First-principles data

GeSi2 in I41/amd, +2.4% biaxial strain in the (001) plane; HSE06 hybrid DFT; calculated bandgap energy: 0.7 eV
CaRh2GaSi in I4mm; optB88-vdW; calculated bandgap energy: 0.0 eV
CdPtSn$_{2}$O$_{6}$ in Cmmm, +1.5% [001] uniaxial strain; rVV10; calculated bandgap energy: 0.0 eV
CaBeSi in F-43m; TASK; calculated bandgap energy: 1.2 eV
Ba$_{3}$NiO$_{4}$ in R-3c, +2.4% [11-20] uniaxial strain; HSEsol; calculated bandgap energy: 3.4 eV
Pb4GeSn3 in Amm2; HISS+SOC; calculated bandgap energy: 0.0 eV
Y$_{6}$C$_{2}$NO$_{3}$ in C2/m, external pressure of 6 GPa; HSE06 hybrid DFT; calculated bandgap energy: 0.0 eV
molybdenum(IV) selenide in R-3m; HSE06 hybrid DFT; calculated bandgap energy: 0.0 eV; vs experiment: MoSe2 (2H, P63/mmc): band gap 1.09 eV
Sr$_{2}$TeBr$_{2}$ in R-3m, +2.25% [0001] uniaxial strain; HSE06+D3; calculated bandgap energy: 3.7 eV
YSi$_{2}$TaSe$_{8}$ in I-4m2; DFT-LDA (remark: doubtful: the gap is so narrow that the bands may be crossed or inverted); calculated bandgap energy: 0.1 eV
CoFe in R-3m; HSE06 hybrid DFT; calculated bandgap energy: 0.0 eV; vs experiment: CoFe (phase not stated): band gap 0 eV (metallic, no gap)
Pb$_{2}$GeSn in Pmm2, external pressure of 1.5 GPa; HSE06 hybrid DFT; calculated bandgap energy: 0.0 eV
V2Al3 in C2/m; revTPSS; calculated bandgap energy: 0.0 eV
BiSF in Pnma; HSE06+D3(BJ); calculated bandgap energy: 2.7 eV
NaAgPbCdCl$_{6}$ in R3; r2SCAN meta-GGA; calculated bandgap energy: 3.5 eV
CsCa$_{2}$TaO$_{5}$ in Immm, fixed RbCa$_{2}$TaO$_{5}$ cell; HSE06 hybrid DFT; calculated bandgap energy: 4.8 eV